Relaxed structures from a DFT study of Br on O's site in LiNbO3 (R3c)

They can include metastable forms and reference structures, such as a clean host or a free molecule. Learned potentials proposed many of the starting structures, and made any amorphous part.

A periodic cell (BrLi16Nb16O47, charge +7), relaxed in r2SCAN with forces of up to 0.15 eV/Å left:
80
Lattice="-5.1376 -8.8986 0 -10.2753 0 0 -5.1376 -2.9662 -9.2559" pbc="T T T"
Nb -12.786 -10.368 -9.164
Li -7.744 -7.418 -9.156
Nb -18.043 -10.282 -8.513
Nb -15.473 -6.119 -8.548
Nb -10.162 -5.931 -8.515
O -14.604 -4.49 -7.668
O -17.289 -8.83 -7.591
O -14.416 -7.344 -7.567
O -9.213 -7.301 -7.613
O -11.908 -6.288 -7.592
O -6.788 -6.098 -7.566
O -9.628 -4.407 -7.551
O -11.788 -2.799 -7.649
O -9.41 -10.518 -7.488
O -12.214 -9.134 -7.483
O -6.866 -2.731 -7.491
O -14.259 -10.516 -7.396
Li -12.693 -4.552 -7.276
Li -10.23 -8.79 -7.006
Li -7.749 -4.525 -6.911
Li -15.471 -8.86 -6.817
Nb -4.861 -3.233 -6.431
Br -12.847 -10.471 -6.348
Nb -7.721 -7.415 -6.163
Nb -12.835 -7.301 -6.206
Nb -10.521 -3.027 -6.197
O -13.792 -8.962 -5.362
O -8.611 -2.961 -5.371
O -16.131 -10.38 -5.255
O -8.775 -8.75 -5.273
O -11.231 -7.841 -5.291
O -16.317 -7.643 -5.277
O -8.304 -5.81 -5.293
O -11.284 -4.461 -5.291
O -6.115 -4.051 -5.296
O -13.645 -3.163 -5.307
O -13.566 -5.916 -5.231
Li -7.784 -10.335 -4.603
Li -5.19 -5.976 -4.599
Li -10.173 -5.916 -4.639
Li -7.857 -1.343 -3.992
Nb -12.82 -4.447 -3.878
Nb -7.686 -4.391 -3.857
Nb -15.461 -8.909 -3.85
Nb -10.209 -8.761 -3.75
O -4.15 -1.377 -3.069
O -6.837 -9.096 -2.95
O -14.75 -7.348 -3.035
O -11.856 -5.854 -2.971
O -6.661 -5.719 -3.008
O -9.371 -4.577 -3.025
O -4.231 -4.566 -2.985
O -12.129 -2.942 -2.954
O -7.062 -2.81 -2.981
O -11.889 -9.098 -2.941
O -9.497 -7.264 -2.937
Li -7.594 -7.347 -2.934
O -9.312 -1.274 -2.846
Li -5.179 -2.874 -2.36
Li -12.895 -7.506 -2.313
Li -10.206 -2.94 -2.303
Nb -5.03 -5.796 -1.667
Nb -10.389 -5.902 -1.623
Nb -2.547 -1.588 -1.62
Nb -7.688 -1.509 -1.453
O -6.029 -7.381 -0.795
O -8.515 -8.886 -0.668
O -13.71 -6.111 -0.659
O -8.574 -5.985 -0.685
O -11.018 -4.36 -0.691
O -3.59 -2.887 -0.692
O -13.433 -8.8 -0.621
O -11.186 -7.226 -0.589
O -5.824 -4.49 -0.606
O -8.73 -2.842 -0.626
O -11.256 -1.657 -0.597
O -6.033 -1.727 -0.582
Li -15.305 -9.003 -0.483
Li -7.675 -4.335 -0.011
Li -5.256 -0.058 -0.01

A periodic cell (BrLi38Nb38O113, charge +7), relaxed in r2SCAN with forces of up to 0.11 eV/Å left:
190
Lattice="7.7065 10.3818 4.6279 12.8441 -1.4831 -4.6279 -5.1376 11.8649 -4.6279" pbc="T T T"
O 8.538 8.813 -7.735
O 5.953 10.609 -7.567
O 8.514 11.68 -7.618
Li 7.786 13.432 -7.069
Li 5.076 8.826 -7.003
Li 10.445 8.829 -6.934
Nb 7.952 10.076 -6.549
Br 5.134 11.815 -6.426
Nb 2.315 10.311 -6.312
Nb 10.246 5.951 -6.226
Nb 10.223 14.834 -6.24
O 4.213 13.29 -5.468
O 9.241 4.594 -5.359
O 9.566 7.501 -5.373
O 4.495 7.58 -5.411
O 11.819 9.009 -5.359
O 6.688 9.219 -5.403
O -0.849 10.191 -5.369
O 9.372 10.226 -5.372
O 4.225 10.439 -5.449
O 1.85 11.905 -5.362
O 9.171 13.427 -5.394
O 6.765 14.447 -5.394
O 11.921 14.632 -5.367
O 11.833 17.91 -5.361
O 12.142 2.96 -5.322
O 11.925 5.733 -5.341
O 6.804 5.777 -5.326
O 1.585 8.962 -5.316
O 12.14 11.93 -5.342
O 9.573 16.34 -5.316
Li 10.259 3.104 -4.747
Li 12.758 16.282 -4.651
Li 2.61 7.412 -4.604
Li 7.732 7.424 -4.569
Li 12.824 7.425 -4.634
Li -0.067 11.848 -4.591
Li 10.242 11.861 -4.647
Li 7.693 16.405 -4.604
Li 4.957 11.954 -4.092
Nb 15.36 17.568 -4.097
Nb 12.943 4.486 -4.012
Nb 12.788 13.403 -3.952
Nb 7.7 4.466 -3.909
Nb -0.018 8.909 -3.869
Nb 5.187 8.896 -3.932
Nb 10.263 8.893 -3.902
Nb -2.58 13.342 -3.916
Nb 2.449 13.302 -3.931
Nb 10.255 17.809 -3.905
Nb 7.786 13.515 -3.847
O 13.863 3.105 -3.068
O 3.287 6.015 -3.055
O 6.135 7.568 -3.059
O 8.579 8.706 -3.054
O 3.486 8.758 -3.074
O 5.79 10.5 -3.075
O 10.928 10.457 -3.062
O 8.67 11.997 -3.088
O 6.068 13.146 -3.087
O 16.303 13.173 -3.053
O 3.257 14.857 -3.092
O 0.984 16.406 -3.069
O 6.179 16.426 -3.06
O 16.403 16.39 -3.071
O 3.47 17.591 -3.051
O 5.818 1.558 -3.046
O 3.569 3.097 -3.041
O 8.736 3.065 -3.043
O 11.198 4.181 -3.043
O 6.037 4.268 -3.036
O 8.39 5.985 -3.025
O 13.513 5.985 -3.05
O 11.262 7.539 -3.04
O 1.01 7.56 -3.031
O -1.688 8.699 -3.028
O 13.715 8.708 -3.023
O 16.075 10.444 -3.046
O 0.656 10.471 -3.039
O -1.607 11.993 -3.029
O 3.5 12.034 -2.978
O 13.795 11.982 -3.041
O 0.837 13.192 -3.03
O 11.149 13.197 -3.048
O -1.929 14.866 -3.027
O 13.513 14.91 -3.045
O 8.484 14.958 -2.988
O 11.285 16.477 -3.041
O 8.591 17.647 -3.023
O 13.77 17.638 -3.048
O 10.932 19.393 -3.042
O 8.868 -0.088 -2.872
O 10.941 1.262 -2.943
Li 0 6.027 -2.372
Li 12.768 10.35 -2.388
Li 7.687 10.374 -2.366
Li 7.656 1.583 -2.309
Li 5.168 5.94 -2.299
Li 15.388 5.941 -2.297
Li 10.283 6.005 -2.326
Li 2.543 10.408 -2.296
Li -0.057 14.84 -2.289
Li 5.184 14.812 -2.334
Li 15.419 14.811 -2.295
Li 10.346 14.886 -2.264
Li 7.622 19.24 -2.335
Nb 0.126 3.12 -1.757
Nb 10.293 3.126 -1.702
Nb 15.258 11.902 -1.723
Nb 2.614 16.184 -1.688
Nb 5.129 2.948 -1.613
Nb 7.727 7.42 -1.574
Nb 12.812 7.409 -1.602
Nb 2.61 7.467 -1.634
Nb -0.02 11.864 -1.562
Nb 5.152 11.86 -1.555
Nb 10.217 11.883 -1.646
Nb 12.887 16.369 -1.63
Nb 5.178 20.739 -1.601
Nb 7.704 16.373 -1.539
O 6.845 2.762 -0.764
O 11.808 6.027 -0.76
O 1.58 6.059 -0.755
O 17.2 8.908 -0.752
O 11.954 11.702 -0.759
O 17.11 11.808 -0.772
O 1.844 17.803 -0.786
O 4.131 19.389 -0.756
O 1.944 0.056 -0.736
O 4.137 1.626 -0.69
O 1.67 2.78 -0.725
O 4.445 4.506 -0.729
O 9.569 4.467 -0.684
O 6.698 6.062 -0.736
O 4.243 7.243 -0.719
O 9.389 7.219 -0.707
O 14.495 7.179 -0.744
O 1.901 8.977 -0.738
O 7.033 8.968 -0.73
O 12.181 8.964 -0.72
O 4.178 10.524 -0.657
O 9.288 10.507 -0.743
O 14.492 10.523 -0.681
O 1.657 11.681 -0.712
O 6.811 11.709 -0.677
O 4.477 13.404 -0.703
O 9.605 13.418 -0.731
O 14.727 13.42 -0.739
O 1.572 14.942 -0.732
O 6.721 14.972 -0.733
O 11.859 14.996 -0.741
O 4.247 16.131 -0.745
O 9.395 16.172 -0.703
O 7 17.898 -0.703
O 1.631 20.593 -0.684
Li 15.297 8.807 -0.142
Li 2.58 13.333 -0.052
Li 7.712 13.369 -0.058
Li 2.575 4.435 0.006
Li 7.676 4.455 -0.017
Li 5.154 8.892 -0.04
Li 10.283 8.886 -0.006
Nb 18.032 10.397 -0.009
Li 12.855 13.4 -0.014
Li 5.152 17.798 0.018
Nb 12.77 10.492 0.618
Nb 5.11 5.857 0.676
Nb 10.294 5.935 0.741
Nb 2.534 10.369 0.727
Nb 7.745 10.372 0.701
Nb 5.142 14.868 0.716
Nb 10.372 14.869 0.663
O 13.87 9.065 1.54
Li 5.142 11.857 1.485
O 3.461 5.735 1.614
O 5.841 7.443 1.583
O 10.97 7.482 1.585
O 3.557 9.014 1.593
O 8.725 9.029 1.612
O 6.069 10.181 1.605
O 11.194 10.198 1.593
O 8.415 11.924 1.581
O 6.154 13.488 1.571
O 8.624 14.717 1.571
O 5.828 16.39 1.601
Li 7.767 7.375 2.186
Li 10.281 11.851 2.322
Nb 5.17 8.739 2.907
O 6.834 11.914 3.798
Li 7.804 10.301 4.053

A periodic cell (BrLi16Nb16O47, charge +7), relaxed in r2SCAN with forces of up to 0.18 eV/Å left:
80
Lattice="-5.1376 -8.8986 0 -10.2753 0 0 -5.1376 -2.9662 -9.2559" pbc="T T T"
Nb -12.78 -10.347 -9.189
Li -7.74 -7.397 -9.19
Nb -15.466 -6.095 -8.572
Nb -18.041 -10.256 -8.526
Nb -10.152 -5.911 -8.534
O -14.59 -4.471 -7.686
O -11.776 -2.768 -7.667
O -17.275 -8.803 -7.613
O -14.407 -7.321 -7.587
O -9.204 -7.281 -7.635
O -11.898 -6.266 -7.612
O -6.777 -6.069 -7.583
O -9.619 -4.385 -7.571
O -9.398 -10.488 -7.494
O -12.207 -9.111 -7.508
O -6.852 -2.706 -7.51
O -14.246 -10.496 -7.419
Li -12.677 -4.52 -7.354
Li -10.223 -8.754 -6.98
Li -7.74 -4.499 -6.924
Li -15.457 -8.842 -6.844
Nb -4.853 -3.215 -6.453
Br -12.833 -10.44 -6.373
Nb -7.707 -7.39 -6.188
Nb -12.832 -7.276 -6.229
Nb -10.508 -3.005 -6.215
O -13.786 -8.938 -5.387
O -8.6 -2.937 -5.385
O -16.121 -10.356 -5.276
O -8.759 -8.72 -5.288
O -11.221 -7.84 -5.326
O -16.308 -7.615 -5.293
O -8.295 -5.79 -5.312
O -11.274 -4.436 -5.309
O -6.105 -4.035 -5.316
O -13.642 -3.139 -5.322
O -13.558 -5.9 -5.242
Li -7.775 -10.312 -4.629
Li -10.161 -5.888 -4.643
Li -5.188 -5.942 -4.62
Li -7.858 -1.346 -4.017
Nb -15.451 -8.885 -3.872
Nb -12.813 -4.422 -3.902
Nb -7.676 -4.37 -3.876
Nb -10.207 -8.744 -3.773
O -4.146 -1.355 -3.089
O -11.892 -9.085 -2.97
O -6.827 -9.072 -2.97
O -14.737 -7.331 -3.046
Li -7.595 -7.328 -3.004
O -9.497 -7.247 -2.959
O -11.847 -5.829 -2.993
O -6.65 -5.702 -3.032
O -9.362 -4.559 -3.05
O -4.222 -4.546 -3.006
O -12.12 -2.918 -2.975
O -7.053 -2.796 -2.991
O -9.31 -1.253 -2.861
Li -5.17 -2.861 -2.37
Li -12.89 -7.476 -2.33
Li -10.195 -2.92 -2.332
Nb -5.024 -5.777 -1.686
Nb -10.384 -5.883 -1.643
Nb -2.541 -1.564 -1.643
Nb -7.679 -1.482 -1.475
O -6.017 -7.357 -0.808
O -8.51 -8.865 -0.689
O -13.701 -6.088 -0.679
O -8.565 -5.961 -0.709
O -11.012 -4.339 -0.71
O -3.585 -2.864 -0.715
Li -15.301 -8.982 -0.55
O -13.424 -8.777 -0.635
O -11.178 -7.207 -0.611
O -5.815 -4.46 -0.634
O -8.725 -2.816 -0.648
O -6.033 -1.7 -0.591
O -11.253 -1.635 -0.615
Li -7.667 -4.312 -0.041
Li -5.249 -0.037 -0.022

A periodic cell (BrLi38Nb38O113, charge +7), relaxed in r2SCAN:
190
Lattice="7.7065 10.3818 4.6279 12.8441 -1.4831 -4.6279 -5.1376 11.8649 -4.6279" pbc="T T T"
O 8.543 8.81 -7.726
O 5.951 10.609 -7.562
O 8.515 11.684 -7.602
Li 7.785 13.436 -7.057
Li 5.076 8.825 -7
Li 10.444 8.83 -6.952
Nb 7.95 10.076 -6.546
Br 5.136 11.815 -6.422
Nb 2.317 10.311 -6.308
Nb 10.245 5.949 -6.221
Nb 10.226 14.834 -6.236
O 4.214 13.292 -5.464
O 9.243 4.592 -5.355
O 9.565 7.496 -5.366
O 4.496 7.579 -5.408
O 11.82 9.008 -5.352
O 6.687 9.218 -5.4
O -0.846 10.19 -5.363
O 9.363 10.228 -5.36
O 4.225 10.439 -5.444
O 1.849 11.904 -5.357
O 9.173 13.428 -5.388
O 6.767 14.446 -5.393
O 11.923 14.631 -5.361
O 11.833 17.907 -5.357
O 12.142 2.963 -5.32
O 11.924 5.732 -5.336
O 6.806 5.777 -5.32
O 1.587 8.959 -5.314
O 12.142 11.927 -5.335
O 9.573 16.339 -5.311
Li 10.258 3.101 -4.744
Li 2.612 7.409 -4.6
Li 7.731 7.425 -4.565
Li 12.823 7.423 -4.63
Li -0.069 11.85 -4.583
Li 10.243 11.86 -4.642
Li 12.76 16.281 -4.646
Li 7.696 16.408 -4.599
Li 4.957 11.949 -4.09
Nb 15.364 17.568 -4.093
Nb 12.943 4.484 -4.009
Nb 7.7 4.465 -3.905
Nb -0.014 8.906 -3.865
Nb 5.188 8.894 -3.929
Nb 10.262 8.891 -3.9
Nb -2.586 13.341 -3.909
Nb 2.45 13.301 -3.927
Nb 12.789 13.402 -3.946
Nb 10.256 17.808 -3.901
Nb 7.786 13.515 -3.845
O 13.863 3.105 -3.062
O 3.289 6.014 -3.051
O 6.136 7.567 -3.055
O 3.487 8.756 -3.069
O 5.792 10.499 -3.073
O 10.926 10.454 -3.057
O 8.67 11.998 -3.082
O 6.068 13.145 -3.085
O 3.26 14.855 -3.086
O 0.987 16.404 -3.065
O 6.18 16.424 -3.056
O 16.405 16.389 -3.067
O 5.818 1.555 -3.04
O 3.572 3.096 -3.037
O 8.737 3.064 -3.039
O 11.197 4.181 -3.039
O 6.039 4.266 -3.031
O 8.391 5.982 -3.019
O 13.511 5.983 -3.044
O 11.261 7.538 -3.036
O 1.012 7.557 -3.026
O -1.686 8.696 -3.025
O 8.578 8.703 -3.049
O 13.714 8.706 -3.021
O 16.076 10.441 -3.042
O 0.657 10.468 -3.032
O -1.606 11.991 -3.024
O 3.501 12.031 -2.976
O 13.794 11.98 -3.036
O 0.839 13.191 -3.023
O 11.15 13.197 -3.043
O 16.306 13.169 -3.047
O -1.929 14.865 -3.022
O 13.515 14.908 -3.04
O 8.483 14.958 -2.985
O 11.286 16.477 -3.035
O 3.473 17.589 -3.046
O 8.593 17.646 -3.018
O 13.773 17.638 -3.044
O 10.933 19.392 -3.039
O 8.869 -0.087 -2.867
O 10.943 1.26 -2.94
Li 0 6.027 -2.365
Li 12.768 10.347 -2.384
Li 7.689 10.372 -2.366
Li 7.657 1.583 -2.304
Li 5.17 5.937 -2.295
Li 15.387 5.939 -2.293
Li 10.284 6.004 -2.322
Li 2.543 10.406 -2.291
Li -0.056 14.837 -2.284
Li 5.186 14.811 -2.331
Li 15.422 14.81 -2.291
Li 10.347 14.885 -2.26
Li 7.625 19.237 -2.332
Nb 0.126 3.121 -1.754
Nb 10.292 3.124 -1.699
Nb 15.259 11.899 -1.718
Nb 2.617 16.181 -1.682
Nb 5.129 2.944 -1.607
Nb 7.728 7.418 -1.569
Nb 12.812 7.408 -1.599
Nb 2.611 7.465 -1.629
Nb -0.018 11.861 -1.555
Nb 5.154 11.858 -1.553
Nb 10.219 11.882 -1.642
Nb 12.889 16.368 -1.627
Nb 5.183 20.737 -1.596
Nb 7.705 16.371 -1.534
O 6.846 2.759 -0.76
O 11.807 6.026 -0.757
O 11.955 11.7 -0.755
O 17.109 11.804 -0.767
O 1.848 17.8 -0.78
O 4.136 19.387 -0.751
O 1.946 0.052 -0.728
O 4.137 1.625 -0.684
O 1.669 2.778 -0.719
O 4.446 4.504 -0.724
O 9.572 4.465 -0.678
O 1.581 6.058 -0.75
O 6.699 6.06 -0.732
O 4.244 7.24 -0.714
O 9.389 7.219 -0.701
O 14.494 7.178 -0.739
O 17.201 8.903 -0.748
O 1.901 8.974 -0.734
O 7.033 8.966 -0.726
O 12.18 8.962 -0.717
O 4.18 10.523 -0.653
O 9.291 10.505 -0.74
O 14.49 10.519 -0.679
O 1.66 11.679 -0.707
O 6.813 11.709 -0.674
O 4.479 13.401 -0.699
O 9.607 13.417 -0.727
O 14.728 13.418 -0.735
O 1.574 14.939 -0.726
O 6.723 14.97 -0.729
O 11.862 14.996 -0.736
O 4.251 16.128 -0.741
O 9.395 16.17 -0.698
O 7.002 17.896 -0.699
O 1.634 20.587 -0.683
Li 15.297 8.804 -0.137
Li 7.714 13.368 -0.056
Li 2.575 4.434 0.011
Li 7.677 4.453 -0.012
Li 5.154 8.889 -0.037
Li 10.286 8.885 -0.004
Nb 18.033 10.393 -0.006
Li 2.58 13.331 -0.047
Li 12.857 13.398 -0.008
Li 5.154 17.797 0.024
Nb 12.771 10.49 0.622
Nb 5.111 5.853 0.679
Nb 10.296 5.933 0.746
Nb 2.534 10.367 0.731
Nb 7.748 10.37 0.702
Nb 5.144 14.866 0.722
Nb 10.376 14.868 0.666
O 13.872 9.063 1.543
Li 5.143 11.854 1.473
O 3.462 5.733 1.618
O 5.843 7.441 1.586
O 10.973 7.48 1.59
O 3.56 9.012 1.595
O 8.725 9.03 1.62
O 6.074 10.18 1.612
O 11.196 10.196 1.597
O 8.416 11.921 1.586
O 6.157 13.485 1.573
O 8.626 14.716 1.574
O 5.829 16.386 1.608
Li 7.768 7.374 2.191
Li 10.285 11.85 2.327
Nb 5.17 8.735 2.91
O 6.836 11.915 3.803
Li 7.802 10.296 3.987

A periodic cell (BrLi16Nb16O47, charge +7), relaxed in HSE06 with forces of up to 0.15 eV/Å left:
80
Lattice="-5.1376 -8.8986 0 -10.2753 0 0 -5.1376 -2.9662 -9.2559" pbc="T T T"
Nb -15.408 -5.998 -8.792
Li -10.253 -2.883 -8.794
Nb -10.467 -5.718 -8.702
Nb -17.979 -10.379 -8.513
Nb -12.844 -10.356 -8.491
Li -10.327 -9.087 -8.52
O -17.39 -8.804 -7.675
O -11.949 -6.166 -7.724
O -14.45 -10.632 -7.58
O -9.337 -10.564 -7.59
O -12.165 -8.852 -7.591
O -14.537 -7.301 -7.615
O -6.757 -6.029 -7.643
O -14.61 -4.556 -7.62
O -9.714 -4.452 -7.586
O -11.818 -2.737 -7.605
O -6.646 -2.731 -7.614
O -9.514 -7.592 -7.352
Li -15.482 -9.031 -6.995
Li -7.784 -4.323 -6.969
Li -12.662 -4.482 -6.913
Nb -4.978 -3.289 -6.496
Nb -7.435 -7.176 -6.35
Nb -13.145 -7.387 -6.347
Br -10.145 -8.544 -6.086
Nb -10.295 -2.925 -6.124
O -8.311 -5.895 -5.371
O -6.151 -4.2 -5.35
O -16.071 -10.292 -5.283
O -13.805 -8.719 -5.298
O -16.285 -7.578 -5.306
O -11.131 -7.479 -5.316
O -13.457 -5.881 -5.337
O -11.316 -4.246 -5.275
O -8.666 -3.161 -5.258
O -13.863 -3.113 -5.306
O -8.732 -8.639 -5.244
Li -10.185 -5.854 -4.575
Li -5.092 -5.859 -4.606
Li -12.998 -10.326 -4.503
Li -2.721 -1.503 -4.509
Nb -15.519 -8.871 -3.889
Nb -12.812 -4.466 -3.908
Nb -7.653 -4.396 -3.944
O -4.225 -4.687 -3.062
O -14.786 -7.394 -3.003
O -11.851 -5.719 -2.965
O -6.694 -5.749 -3.047
O -9.336 -4.695 -3.005
O -7.088 -2.912 -3
O -9.303 -1.331 -2.981
O -11.954 -9.138 -2.917
O -6.775 -9.111 -2.939
O -9.564 -7.34 -2.919
O -12.258 -2.912 -2.944
O -4.154 -1.402 -2.851
Li -10.315 -2.999 -2.7
Li -5.179 -3.055 -2.569
Li -7.606 -7.383 -2.352
Li -12.888 -7.346 -2.422
Nb -10.27 -8.863 -2.189
Nb -5.136 -5.903 -1.751
Nb -7.914 -1.448 -1.652
Nb -10.164 -5.852 -1.634
Nb -2.579 -1.626 -1.519
O -8.601 -8.914 -0.782
O -11.127 -7.444 -0.839
O -6.195 -7.144 -0.676
O -13.848 -6.23 -0.675
O -10.99 -4.403 -0.669
O -5.664 -4.41 -0.67
O -8.685 -2.891 -0.671
O -6.009 -1.509 -0.745
O -13.515 -8.914 -0.631
O -8.67 -6.092 -0.601
O -11.17 -1.641 -0.621
O -3.494 -2.855 -0.496
Li -5.206 -8.779 -0.316
Li -12.887 -4.594 -0.256
Li -7.584 -4.494 -0.136

A periodic cell (BrLi16Nb16O47, charge +6, net moment 1 μB), relaxed in HSE06 with forces of up to 0.21 eV/Å left:
80
Lattice="-5.1376 -8.8986 0 -10.2753 0 0 -5.1376 -2.9662 -9.2559" pbc="T T T"
Nb -15.447 -6.011 -8.81
Li -10.27 -2.943 -8.792
Nb -17.967 -10.382 -8.515
Nb -12.847 -10.37 -8.501
Nb -10.26 -5.896 -8.525
Li -10.246 -8.876 -8.394
O -17.38 -8.832 -7.695
O -11.913 -6.201 -7.709
O -14.451 -10.626 -7.593
O -9.349 -10.566 -7.56
O -12.158 -8.886 -7.567
O -14.528 -7.298 -7.642
O -9.272 -7.236 -7.647
O -6.737 -5.993 -7.629
O -14.592 -4.567 -7.637
O -9.687 -4.401 -7.593
O -11.827 -2.753 -7.6
O -6.637 -2.748 -7.628
Li -12.623 -4.508 -6.964
Li -15.512 -9.011 -6.94
Li -7.764 -4.274 -6.921
Nb -4.967 -3.324 -6.501
Nb -13.138 -7.377 -6.385
Nb -7.551 -7.149 -6.398
Nb -10.295 -2.944 -6.127
Br -10.295 -8.921 -5.832
O -11.124 -7.569 -5.351
O -6.155 -4.213 -5.358
O -16.063 -10.312 -5.286
O -13.827 -8.709 -5.326
O -8.731 -8.722 -5.334
O -16.383 -7.638 -5.346
O -13.446 -5.891 -5.35
O -8.34 -5.884 -5.344
O -11.307 -4.265 -5.291
O -8.654 -3.157 -5.261
O -13.856 -3.126 -5.308
Li -5.141 -5.913 -4.599
Li -10.19 -5.918 -4.547
Li -2.656 -1.517 -4.537
Li -7.904 -1.426 -4.448
Nb -15.497 -8.871 -3.908
Nb -12.828 -4.466 -3.905
Nb -7.658 -4.383 -3.923
O -6.703 -5.75 -3.056
O -6.788 -9.103 -2.975
O -14.802 -7.362 -3.048
O -11.85 -5.727 -2.981
O -9.335 -4.685 -2.986
O -4.215 -4.68 -3.046
O -12.231 -2.899 -2.986
O -7.082 -2.903 -2.999
O -9.279 -1.286 -2.983
O -11.974 -9.102 -2.942
O -9.598 -7.34 -2.89
O -4.154 -1.359 -2.922
Li -10.273 -2.963 -2.67
Li -7.632 -7.39 -2.391
Li -12.911 -7.335 -2.418
Li -5.148 -3.047 -2.399
Nb -10.305 -8.913 -2.168
Nb -5.163 -5.917 -1.724
Nb -10.173 -5.875 -1.627
Nb -2.545 -1.57 -1.584
Nb -7.841 -1.447 -1.585
O -8.581 -8.897 -0.799
O -11.162 -7.423 -0.81
O -6.001 -1.454 -0.809
O -6.209 -7.163 -0.693
O -13.87 -6.227 -0.662
O -11.026 -4.404 -0.668
O -5.697 -4.411 -0.699
O -8.711 -2.883 -0.69
O -13.543 -8.906 -0.62
O -8.677 -6.076 -0.589
O -3.53 -2.805 -0.649
O -11.165 -1.627 -0.638
Li -5.199 -8.764 -0.247
Li -2.701 -4.554 -0.156
Li -7.58 -4.439 -0.132

A periodic cell (BrLi16Nb16O47, charge +5), relaxed in HSE06 with forces of up to 0.15 eV/Å left:
80
Lattice="-5.1376 -8.8986 0 -10.2753 0 0 -5.1376 -2.9662 -9.2559" pbc="T T T"
Li -10.266 -2.942 -8.817
Nb -15.452 -6.049 -8.728
Nb -17.933 -10.385 -8.537
Nb -12.868 -10.371 -8.517
Nb -10.259 -5.871 -8.536
Li -10.231 -8.84 -8.324
O -17.354 -8.845 -7.708
O -9.222 -7.177 -7.697
O -11.911 -6.172 -7.725
O -14.465 -10.626 -7.597
O -9.312 -10.641 -7.616
O -12.232 -8.868 -7.636
O -14.483 -7.282 -7.644
O -6.736 -6.018 -7.617
O -14.603 -4.561 -7.628
O -9.671 -4.383 -7.598
O -11.814 -2.768 -7.606
O -6.643 -2.738 -7.62
Li -12.634 -4.505 -6.966
Li -15.473 -8.985 -6.932
Li -7.753 -4.292 -6.929
Nb -4.965 -3.302 -6.49
Nb -7.602 -7.19 -6.355
Nb -13.056 -7.388 -6.326
Nb -10.295 -2.943 -6.122
Br -10.305 -8.996 -5.879
O -8.715 -8.695 -5.353
O -6.153 -4.204 -5.352
O -16.08 -10.319 -5.281
O -13.866 -8.713 -5.344
O -16.395 -7.639 -5.335
O -11.212 -7.622 -5.337
O -13.444 -5.892 -5.34
O -8.345 -5.866 -5.341
O -11.306 -4.271 -5.294
O -13.84 -3.134 -5.301
O -8.651 -3.141 -5.26
Li -10.223 -6.026 -4.571
Li -5.142 -5.913 -4.604
Li -12.998 -10.303 -4.455
Li -2.701 -1.455 -4.544
Nb -15.492 -8.875 -3.907
Nb -12.823 -4.441 -3.893
Nb -7.665 -4.378 -3.924
O -6.705 -5.741 -3.056
O -11.985 -9.111 -2.953
O -6.792 -9.101 -2.973
O -14.803 -7.365 -3.049
O -11.858 -5.725 -2.981
O -9.336 -4.671 -2.982
O -4.206 -4.679 -3.042
O -12.211 -2.896 -2.977
O -7.076 -2.905 -2.994
O -9.281 -1.287 -2.992
O -9.605 -7.329 -2.911
O -4.147 -1.36 -2.941
Li -10.264 -2.954 -2.589
Li -7.642 -7.38 -2.389
Li -12.91 -7.349 -2.416
Li -5.13 -3.041 -2.39
Nb -10.305 -8.916 -2.217
Nb -5.165 -5.919 -1.701
Nb -10.191 -5.86 -1.64
Nb -2.516 -1.556 -1.573
Nb -7.842 -1.466 -1.583
O -8.584 -8.884 -0.81
O -11.171 -7.422 -0.825
O -5.994 -1.457 -0.817
O -6.208 -7.183 -0.706
O -13.867 -6.215 -0.663
O -11.024 -4.404 -0.668
O -5.711 -4.419 -0.692
O -8.726 -2.874 -0.695
O -3.548 -2.792 -0.683
O -13.529 -8.903 -0.642
O -8.686 -6.092 -0.616
O -11.172 -1.629 -0.629
Li -5.178 -8.774 -0.198
Li -2.703 -4.526 -0.122
Li -7.604 -4.442 -0.068

A periodic cell (BrLi16Nb16O47, charge +4, net moment 1 μB), relaxed in HSE06 with forces of up to 0.24 eV/Å left:
80
Lattice="-5.1376 -8.8986 0 -10.2753 0 0 -5.1376 -2.9662 -9.2559" pbc="T T T"
Li -10.254 -2.972 -8.86
Nb -15.461 -6.048 -8.696
Nb -17.94 -10.392 -8.562
Nb -12.874 -10.327 -8.512
Nb -10.257 -5.916 -8.516
Li -10.267 -8.918 -7.97
O -17.287 -8.833 -7.82
O -9.32 -10.63 -7.691
O -14.486 -7.269 -7.685
O -9.273 -7.235 -7.655
O -11.931 -6.151 -7.737
O -14.478 -10.625 -7.616
O -12.239 -8.844 -7.632
O -6.76 -6.063 -7.638
O -14.64 -4.516 -7.648
O -9.671 -4.403 -7.61
O -11.818 -2.777 -7.634
O -6.667 -2.718 -7.627
Li -15.448 -8.967 -6.95
Li -12.673 -4.499 -6.979
Li -7.747 -4.325 -6.955
Nb -4.984 -3.244 -6.503
Nb -13.044 -7.361 -6.267
Nb -7.594 -7.284 -6.336
Nb -10.31 -2.949 -6.15
O -8.371 -8.955 -5.507
O -13.885 -8.73 -5.355
O -16.326 -7.619 -5.367
O -13.557 -5.829 -5.362
O -6.175 -4.19 -5.379
O -16.061 -10.332 -5.29
Br -10.169 -8.87 -5.349
O -11.423 -7.397 -5.257
O -8.345 -5.947 -5.337
O -11.338 -4.264 -5.316
O -8.669 -3.179 -5.29
O -13.862 -3.099 -5.31
Li -10.275 -5.915 -4.62
Li -5.165 -5.895 -4.612
Li -13.039 -10.335 -4.489
Li -2.574 -1.551 -4.512
Nb -15.475 -8.862 -3.906
Nb -12.869 -4.446 -3.905
Nb -7.663 -4.399 -3.941
O -6.7 -5.738 -3.06
O -12.001 -9.106 -2.973
O -6.773 -9.108 -2.977
O -14.811 -7.357 -3.032
O -11.879 -5.707 -2.989
O -9.346 -4.678 -3.022
O -4.23 -4.662 -3.029
O -12.222 -2.902 -2.995
O -7.09 -2.91 -3.021
O -9.282 -1.294 -3.007
O -9.56 -7.321 -2.913
O -4.129 -1.409 -2.914
Li -10.274 -2.962 -2.564
Li -12.912 -7.351 -2.432
Li -7.621 -7.387 -2.379
Nb -10.298 -8.921 -2.272
Li -5.165 -3.045 -2.348
Nb -10.198 -5.858 -1.653
Nb -5.16 -5.907 -1.652
Nb -2.525 -1.571 -1.559
Nb -7.829 -1.471 -1.591
O -11.157 -7.432 -0.875
O -5.991 -1.463 -0.851
O -8.587 -8.892 -0.833
O -13.521 -8.884 -0.677
O -6.217 -7.183 -0.708
O -13.835 -6.197 -0.705
O -10.996 -4.376 -0.721
O -5.738 -4.377 -0.715
O -8.719 -2.854 -0.707
O -8.689 -6.078 -0.625
O -3.524 -2.815 -0.641
O -11.175 -1.616 -0.638
Li -5.169 -8.777 -0.201
Li -12.923 -4.542 -0.11
Li -7.635 -4.417 -0.025
